At the MACE-MPA-0 (machine-learned potential) level, Ni4Lu3YSb4 (P-43m, no. 215) (at a pressure of 6 GPa) shows a lowest optical phonon at the zone centre (negative if imaginary) of 85.98 cm⁻¹.
At the r2SCAN meta-GGA level, NbScBa2O6 (P4/mmm, no. 123) (+1% strain applied along the [110] axis) shows a mean transverse strain of -0.241 %.
According to MACE-MPA-0 (machine-learned potential), AlBa3As3 (Cmce, no. 64) (sheared by +2.25% between the [010] and [001] axes) has an energy relative to the unstrained cell of 0.833 meV/atom and a shear stress of 0.361 GPa.
At the DFT (PBE) level, Rh2PtRu3 (P3m1, no. 156) (biaxially strained by -2% in the (0001) plane) shows a density of states at the Fermi level of 1.131 states/eV per atom.
According to PBE+U, LuV3O9 (P21/m) has a net moment of 0.0 μB per atom.
According to EAM (force field), AlCuNi (I-4m2, no. 119) (remark: doubtful) has an elastic constant C11 of 105.5 GPa, an elastic constant C12 of 112.9 GPa, an elastic constant C13 of 103.7 GPa, an elastic constant C33 of 114.8 GPa and an elastic constant C44 of -3.36 GPa.
According to DFT (PBEsol), Ru2LaNaO6 (Amm2, no. 38) (biaxially strained by +2% in the (001) plane) has a net moment of 0.1 μB per atom.
At the DFT (PBEsol) level, a sheet of WMoS4 shows a mean in-plane Young's modulus of the sheet of 119.7 N/m.
According to MACE-MPA-0 (machine-learned potential), Al2BiScO6 (P4/mmm, no. 123) has an energy of formation of -2.6 eV per atom.
According to PBE+U, SnV7O12 (P1, no. 1) has an energy of formation of -2.3 eV per atom.
According to DFT (PBEsol), TiZrHf2O8 (Pm, no. 6) (under biaxial strain of +4.5% in the (010) plane, other dimensions fixed) (remark: doubtful) has a hole mass (harmonic mean over directions) of 1.317 m_e and an energy relative to the unstrained cell of 50.77 meV/atom.
At the TPSS level, hcp Fe (P63/mmc) (remark: doubtful) shows a volume of 10 Å³ per atom. Experimentally, Fe (Im-3m) has a volume of 11.64 Å³/atom (10 K, diffraction).